Computed values

Ta7NbN6 [C2/m] / HSEsol / theoretical E_gap: 0.00 eV
Pb2SSe [P4/nmm], (001) surface, 12.3 Å film / HSE06 hybrid DFT / theoretical E_gap: 1.56 eV; vs observed: bulk PbS0.5Se0.5 (alloy, Fm-3m): band gap 0.33 eV (300 K)
fcc rhodium, (001)-oriented surface, 17.0 Å thick / DFT (PBEsol) / theoretical E_gap: 0.00 eV; vs observed: bulk Rh (Fm-3m): band gap 0 eV (a metal, no gap)
NiRhY3 [P21/m, monoclinic] / HSE06 hybrid DFT / theoretical E_gap: 0.00 eV
HgCd2ZnTe4 [P-42m, tetragonal] / N12-SX / theoretical E_gap: 1.12 eV
Ti2NiAl [I4/mmm], (100) surface, 8.2 Å film / HSEsol / theoretical E_gap: 0.00 eV
Ti3Cu2 [I4/mmm], (101) surface, 12.0 Å film / DFT-LDA / theoretical E_gap: 0.00 eV
Ti2Pd2Ag [P4/mbm], (100) surface, 14.8 Å film / HISS / theoretical E_gap: 0.00 eV
SnCa6GeO2 [Pmma, orthorhombic] / DFT (PBEsol) / theoretical E_gap: 0.00 eV
Ti2TaSi6 [C222], (001) surface, 6.5 Å film / HSE03 / theoretical E_gap: 0.00 eV
NiZn3O4 [Cmmm, orthorhombic] / HSE06 hybrid DFT (remark: not the ground state) / theoretical E_gap: 2.67 eV
Ba3NF3 [P21/m], (010) surface, 10.0 Å film / HISS / theoretical E_gap: 1.81 eV
RuFeTa6 [C2/m, monoclinic] / DFT (PBEsol) / theoretical E_gap: 0.00 eV
Ag2Au [Immm, orthorhombic] / HSE06 hybrid DFT / theoretical E_gap: 0.00 eV
Y5Bi4Se [I4/m], (100) surface, 19.4 Å film / HSE06 hybrid DFT / theoretical E_gap: 0.00 eV
Ni3Pd3Co [R3m, rhombohedral], (11-20)-oriented surface, 3.9 Å thick / PBEsol+DMFT / theoretical E_gap: 0.00 eV
Y2MgTe4 [C2/m, monoclinic] / DFT (PBEsol) / theoretical E_gap: 0.75 eV
Pd3AsSe [C2/m], (001) surface, 6.4 Å film / HSE06 hybrid DFT / theoretical E_gap: 0.00 eV
ReO3-type calcium hexafluorozirconate, (001)-oriented surface, 4.3 Å thick / HSE06 hybrid DFT / theoretical E_gap: 8.14 eV
NiScC2 [P4/nmm, tetragonal] / DFT-LDA / theoretical E_gap: 0.00 eV
In3Au2PtY3 [P-62m, hexagonal] / DFT (PBEsol) / theoretical E_gap: 0.00 eV
SnOsNbLi [F-43m, cubic] / HSE06 hybrid DFT / theoretical E_gap: 0.92 eV
Bi3AsSe3 [P21/m, monoclinic] / HSE12s / theoretical E_gap: 0.83 eV
Al2Mo2VNb3 [C2, monoclinic] / r2SCAN meta-GGA / theoretical E_gap: 0.00 eV